Computed values

Q: What does r²SCAN give for Al1 F1 N4 O1 Si2 W1 (R3m)?
A: The formation energy is -1.8 eV/atom.

Q: What does r2SCAN+U give for Au3 Cu1 Fe4 O8 (R-3m)?
A: The formation energy is -1.1 eV/atom.

Task: estimate the r²SCAN result for Tm3As2S3 (I4/mmm).
Answer: formation energy -1.9 eV/atom

Q: What does r2SCAN+U give for BaSrTh2V4O12 (Pm)?
A: The formation energy is -3.2 eV/atom.

Task: estimate the r2SCAN+U result for Be1 O2 V1 (P3m1).
Answer: formation energy -2.4 eV/atom

As measured, MoB (I41/amd) has a formation enthalpy of -103.9 kJ/mol, or -0.5384 eV/atom (powder, 298 K).
Q: What does r²SCAN give for molybdenum monoboride (I4₁/amd)?
A: The formation energy is -0.5 eV/atom.

Q: What does r2SCAN+rVV10 give for LiCaSnCl5 (P1)?
A: The formation energy is -2.0 eV/atom.

Task: estimate the r2SCAN+U result for copper(II) titanate (P-1).
Answer: formation energy -2.3 eV/atom

Q: What does r2SCAN+U give for AlMoO3 (R3c)?
A: The formation energy is -2.6 eV/atom.

Q: What does r²SCAN give for Cu1 Hf4 Ni3 Sn4 (P-43m)?
A: The formation energy is -0.6 eV/atom.

Task: estimate the HSE result for ZnGaNbW2O8 (Cmc21).
Answer: formation energy -2.0 eV/atom

Task: estimate the r2SCAN+rVV10 result for SrCa3Sb4S8F4 (P1).
Answer: formation energy -2.0 eV/atom